{"compound": "D03 Fe3Co", "space_group": "Fm-3m, #225", "method": "r2SCAN meta-GGA", "volume per atom [A^3/atom]": 11.4}
{"compound": "CaAgTlIn", "space_group": "Pmma, #51", "method": "r2SCAN meta-GGA", "volume per atom [A^3/atom]": 24.9}
{"compound": "CaGa2AlAs3", "space_group": "R3m", "method": "r²SCAN+rVV10", "ρ_calc [g cm⁻³]": 4.52, "decomposition energy ΔE_d (compound minus competing phases) [meV/atom]": 7, "atomisation energy per atom [eV per atom]": 3.75}
{"compound": "Mn2FeNbO6", "space_group": "R3, #146", "method": "r²SCAN+U+rVV10", "magnetization M [μB/atom]": 0.00}
{"compound": "(001)-oriented Ca2Ag2Bi2Ge2(OH)2Se7 surface", "space_group": "P2_1/m, #11", "method": "r²SCAN+rVV10", "specific surface energy [J/m^2]": 0.20}
{"compound": "olivine-type Cd2GeO4", "method": "r2SCAN meta-GGA", "volume per atom [A^3/atom]": 13.8, "measured": "volume 13.54 Å³/atom (diffraction)"}
{"compound": "Sm3YPt4O14", "space_group": "R-3m, #166", "system": "point defect Ca_{Sm}", "method": "the study of a defect (r²SCAN+rVV10, against HSE06's band edges)", "ΔH_f of the defect at E_F = E_VBM + E_g/2 in its most favorable growth limit [eV]": -0.15}
{"compound": "TiPd2Be", "space_group": "Fm-3m", "method": "r2SCAN meta-GGA", "enthalpy of formation [eV per atom]": -0.50}
{"compound": "(0001)-oriented LaO surface", "space_group": "P-3m1, #164", "method": "r²SCAN+rVV10", "specific surface energy [J/m^2]": 0.90}
{"compound": "hexagonal InGaO3", "space_group": "P6_3/mmc, #194", "method": "DFT (PBEsol)", "bulk modulus B_0 [GPa]": 186}
{"compound": "Ba5Sn2O9", "space_group": "I4/mmm, #139", "method": "r2SCAN meta-GGA", "bulk modulus B_0 [GPa]": 104}
{"compound": "tausonite (SrTiO3)", "system": "(211) face", "method": "r²SCAN+rVV10", "specific surface energy [J/m^2]": 1.48}
{"compound": "(001)-oriented LiInHf2S6 surface", "space_group": "I4_1/amd, #141", "method": "r²SCAN+rVV10", "specific surface energy [J/m^2]": 0.62}
{"compound": "BaZr12Al2Ge", "space_group": "Cmcm, #63", "method": "r2SCAN meta-GGA", "bulk modulus B_0 [GPa]": 59}
{"compound": "Y9RhTe8", "space_group": "R-3, #148", "method": "r²SCAN+rVV10", "volume per atom [A^3/atom]": 28.9}
{"compound": "Sr2AuAs", "space_group": "Fm-3m, #225", "method": "G0W0 with spin-orbit coupling", "calculated E_gap [eV]": 0.90}